First-principles data

r2SCAN+U gives MoO8P2 (P1, No. 1) (element: Li) a mean binding energy of lithium in the interstices of 4.28 eV/atom, an average lithium insertion voltage of 4.28 V, a volume increase of the Li-filled structure relative to the unfilled host of -0.1 %, an inserted Li per f.u. of 1 and an energy of the Li-filled structure relative to competing phases of 29 meV atom⁻¹.
DD-RSH-CAM with spin-orbit coupling predicts that LiAgIn2Se4 (I-4) has a calculated Eg of 2.23 eV.
r²SCAN gives Li3Y2AsP2 (R-3m) an E_f of -1.33 eV/atom.
GGA-PBE gives Sn2Pt13Co5 (P4/mmm, No. 123) a crystal density of 16.87 g/cm³, a formation energy ΔEcp relative to the most competing phases of 48 meV atom⁻¹, a cohesive energy of 5.32 eV/atom and a N(EF) of 1.06 per eV per atom.
r2SCAN+U gives Mn2HgO4 (I41/amd, No. 141) a calculated Eg of 1.27 eV.
GGA-PBE gives YKTe2 (R-3m, No. 166) a crystal density of 4.41 g/cm³ and a cohesive energy of 3.89 eV/atom.
r²SCAN gives CuIrB (Fddd, No. 70) a net magnetization of 0.00 Bohr magnetons per atom.
r2SCAN+rVV10 predicts that GaRh2NaP (Cmcm, No. 63) has a net magnetization of 0.00 Bohr magnetons per atom.
rev-vdW-DF2 gives Zr2Tl3Br9 (P63/m, No. 176) an average volume per atom of 31.8 Å^3/atom.
r2SCAN+D4 predicts that Bi2GeTe4 (R-3m, No. 166) has a crystal density of 7.24 g/cm³ and a formation energy ΔEcp relative to the most competing phases of 14 meV atom⁻¹. As measured, Bi2GeTe4 (R-3m) has a density of 7.512 g/cm³ (trigonal, X-ray density).
r²SCAN gives Mo3V2TiB4 (Amm2, No. 38) a bulk modulus B0 of 285 GPa.
r²SCAN gives Cu2Te (P6/mmm) a crystal density of 6.07 g/cm³, a formation energy ΔEcp relative to the most competing phases of 158 meV atom⁻¹, a cohesive energy of 3.27 eV/atom and a N(EF) of 0.33 per eV per atom. In experiments on Cu2Te (phase not stated), the density is 7.27 g/cm³ and the cohesive energy is 3.18 eV per atom (heats of formation).
HSE gives CaAgI3 (P-3m1) a calculated minimum vertical gap between the valence and conduction bands of 3.24 eV.
diffusion Monte Carlo on cohesion (with LDA's fixed nodes, against r2SCAN+rVV10) gives ScNa3Br6 (P21/c, No. 14) a ΔE_coh (DMC − DFT) of -0.07 eV/atom.
r²SCAN gives Ni2Fe4B3 (I4/mcm, No. 140) a maximum magnetic moment on an individual atom of 2.40 Bohr magnetons, a saturation magnetisation μ_0M_s of 1.45 T, a magnitude of the spin polarization at the Fermi level of 55 % and a FM stabilisation energy against the most favourable competing order of 24.1 meV per magnetic atom.
r2SCAN linear response predicts that MnCu2SiTe4 (I-42m, No. 121) (transition: Néel) has a linear-response Curie–Weiss temperature ΘCW of -33 K.
HSE gives TiZrO4 (P2/c, No. 13) an E_f of -3.38 eV/atom. Measurements on TiZrO4 (alloy, Pbcn) find a formation enthalpy of -2024 kJ/mol (298.15 K, oxide-melt solution calorimetry).
r²SCAN gives Bi4PtRh (Cm, No. 8) a net magnetization of 0.00 Bohr magnetons per atom.
the Hubbard-I limit (on PBEsol, with multiplets scaled to measurement) predicts that Tl4SmLi3 (Cmcm, No. 63) has a valence state of the f-block ion (Hubbard-I limit) of 3 and a valence-band-to-f charge-transfer energy in the Hubbard-I approximation of 0.5 eV.
r2SCAN+U predicts that FeNa2F6 (P42/mnm, No. 136) has an average volume per atom of 13.2 Å^3/atom.
r²SCAN gives Y6Ni8Zn15 (Fm-3m) a net magnetization of 0.00 Bohr magnetons per atom.
HSE predicts that AuNa2RbS2 (C2/m, No. 12) has a calculated minimum vertical gap between the valence and conduction bands of 3.73 eV, a crystal density of 3.92 g/cm³ and a formation energy ΔEcp relative to the most competing phases of -20 meV atom⁻¹.
r²SCAN gives Pb2HgPdBa (P4/nmm, No. 129) an average volume per atom of 28.6 Å^3/atom.
GGA-PBE predicts that GaNi2Tb (Pmma, No. 51) has a G-modulus of 47.3 GPa and an E of 122 GPa.